| Formula | Space group | System | Theory | Result | measured |
|---|---|---|---|---|---|
| Hf2Co | Fd-3m | compare: mixture | RPBE | V_RPBE 18.61 Å3/atom; E_form (GGA-RPBE) -0.265 eV/atom | - |
| Lu6PtGe2Si8 | Pmm2 | compare: mixture | RPBE | V_RPBE 19.41 Å3/atom; E_form (GGA-RPBE) -0.640 eV/atom | - |
| zinc hafnium oxide (ZnHfO3) | #167 | compare: mixture | RPBE | V_RPBE 12.45 Å3/atom; E_form (GGA-RPBE) -2.420 eV/atom | - |
| MnIrSi2 | Fm-3m | compare: mixture | RPBE | V_RPBE 12.30 Å3/atom; E_form (GGA-RPBE) -0.418 eV/atom | - |
| hafnium cobalt boride (HfCo2B2) | #139 | compare: mixture | RPBE | V_RPBE 10.38 Å3/atom; E_form (GGA-RPBE) -0.648 eV/atom | - |
| protactinium copper silicide (PaCu2Si2) | #139 | compare: elements | RPBE | V_RPBE 16.18 Å3/atom; E_form (GGA-RPBE) -0.440 eV/atom; maximum local magnetic moment (RPBE) 0.00 μ_B | - |
| Zr2Ni2Sn | P4/mbm | compare: mixture | RPBE | V_RPBE 17.78 Å3/atom; E_form (GGA-RPBE) -0.557 eV/atom | volume 17.05 Å³/atom (diffraction) |
| K2BeSiS4 | P2/c | compare: mixture | RPBE | V_RPBE 27.64 Å3/atom; E_form (GGA-RPBE) -1.086 eV/atom | - |